With HSE06, on the structure from r²SCAN+rVV10, we obtain for low carnegieite (NaAlSiO₄) an electronic permittivity in HSE06 of 2.29.
Calculations on AgC₂O₂ (C2/m) with HSE06, on the structure from r²SCAN yield an electronic permittivity in HSE06 of 3.64.
With HSE06, on the structure from r²SCAN, we obtain for K₂Pb(CO₃)₂ (R3̄m) an electronic permittivity in HSE06 of 2.83.
Calculations on Zn(ClO4)2 (P21/c) with HSE06, on the structure from r²SCAN+rVV10 yield an electronic permittivity in HSE06 of 2.47.
Calculations on cesium lithium tungstate (I4̄) with HSE06, on the structure from r²SCAN yield an electronic permittivity in HSE06 of 2.41.
Calculations on aluminum phosphate (I4̄3d) with HSE06, on the structure from r²SCAN+rVV10 yield an electronic permittivity in HSE06 of 2.10. When AlPO4 (P3221) is measured, the electronic permittivity is 2.35 (along c, optical value quoted from Weber's handbook).
Calculations on CsPH₂ (Amm2) with HSE06, on the structure from r²SCAN+rVV10 yield an electronic permittivity in HSE06 of 3.60.
Calculations on LiSbO₂ (C2/c) with HSE06, on the structure from r²SCAN yield an electronic permittivity in HSE06 of 4.50.
Calculations on KY(SeO₃)₂ (Pnma) with HSE06, on the structure from r²SCAN yield an electronic permittivity in HSE06 of 2.83.
Calculations on Tl3BO3 (P63/m) with HSE06, on the structure from r²SCAN yield an electronic permittivity in HSE06 of 5.19.
With HSE06, on the structure from r²SCAN+rVV10, we obtain for gold(I) sulfide (Pn3̄m) an electronic permittivity in HSE06 of 6.25.
With HSE06, on the structure from r²SCAN, we obtain for LiNbRhIn (F-43m) an electronic permittivity in HSE06 of 22.66.
With HSE06, on the structure from r²SCAN, we obtain for Sr(ClO₂)(IO₃) (Cm) an electronic permittivity in HSE06 of 2.78.
Calculations on CsSn₂Cl₅ (I4/mcm) with HSE06, on the structure from r²SCAN+rVV10 yield an electronic permittivity in HSE06 of 3.70.